Within PET-MAD-S 1.6 (machine-learned potential), lead cadmium sulfide (Pb2CdS3) [No. 71] (under biaxial strain of +3% in the (001) plane) is found to have an atomic volume of 25 Å^3/atom. Within PET-OMAD-S (machine-learned potential), Cs2BaCd2Se4 [C2/m] (+3.6% uniaxial strain along [100]) is found to have an atomic volume of 35 Å^3/atom. Within SevenNet-0 (machine-learned potential), lithium strontium silver oxide (LiSr2AgO4) [No. 123] is found to have an atomic volume of 14 Å^3/atom. AlCl3 [R-3] (at 6 GPa) was studied in DFT (LDA), where its atomic volume equals 18 Å^3/atom. As measured, AlCl3 (C2/m) at ambient pressure has a volume of 22.09 Å³/atom (diffraction). magnesium cadmium sulfide (MgCdS2) [No. 59] was studied in DFT-PBEsol, where its atomic volume equals 19 Å^3/atom. intermetallic ZrV [No. 129] was studied in HSE03, where its atomic volume equals 18 Å^3/atom. K2MgSiTe4 [I-4] was studied in DFT-r2SCAN, where its atomic volume equals 37 Å^3/atom. vanadium telluride (VTe2) [No. 164] was studied in DFT (LDA) (remark: doubtful), where its atomic volume equals 23 Å^3/atom. When VTe2 (C2/m) is measured, the volume is 24.47 Å³/atom (diffraction). PtIr [Pmmn] was studied in DFT (LDA), where its atomic volume equals 14 Å^3/atom. Within DFT-r2SCAN, Na3Bi2SbTe6 [C2/m] is found to have an atomic volume of 33 Å^3/atom. intermetallic Ti3Sn [No. 139] was studied in DFT-r2SCAN, where its atomic volume equals 18 Å^3/atom. Within DFT-r2SCAN, marcasite-type RuSb2 is found to have an atomic volume of 21 Å^3/atom. As measured, it has a volume of 21.05 Å³/atom (diffraction). Within DFT-r2SCAN, cesium gold iodide (Cs3Au2I) [No. 71] (uniaxially strained by -1% along [001]) is found to have an atomic volume of 52 Å^3/atom. CuHg2GaS4 [I-4] was studied in PET-OMAD-S (machine-learned potential), where its atomic volume equals 21 Å^3/atom. intermetallic Pt2Al [No. 225] was studied in DFT-PBEsol, where its atomic volume equals 16 Å^3/atom. Within DFT-PBEsol, cobalt boride (CoB) [No. 62] (under biaxial strain of +0.8% in the (001) plane) is found to have an atomic volume of 8 Å^3/atom. When unstrained CoB (Pnma) is measured, the volume is 7.86 Å³/atom (diffraction). Within PET-OMat-S (machine-learned potential), Ca5AsP7 [Cm] is found to have an atomic volume of 23 Å^3/atom. gallium bismuth selenide (GaBiSe) [No. 11] was studied in rVV10, where its atomic volume equals 31 Å^3/atom. Within PET-MAD-S 1.6 (machine-learned potential), InAl2AsBi2 [No. 156] is found to have an atomic volume of 31 Å^3/atom. Within AM05, Cu2Ga3 [P-3m1] (+1.5% uniaxial strain along [0001]) is found to have an atomic volume of 15 Å^3/atom. Within DFT-PBEsol, PtMn [P4/mmm] (+0.8% uniaxial strain along [001]) is found to have an atomic volume of 14 Å^3/atom. As measured, unstrained PtMn (P4/mmm) has a volume of 13.79 Å³/atom (diffraction). Ni3In [Pm-3m] was studied in rVV10, where its atomic volume equals 13 Å^3/atom. Within HSEsol, B1 ZrN (uniaxially strained by +2.4% along [001]) is found to have an atomic volume of 12 Å^3/atom. In experiments on unstrained ZrN (Fm-3m), the volume is 11.99 Å³/atom (diffraction). Within TPSS, intermetallic RuPdZnGa [No. 47] is found to have an atomic volume of 14 Å^3/atom.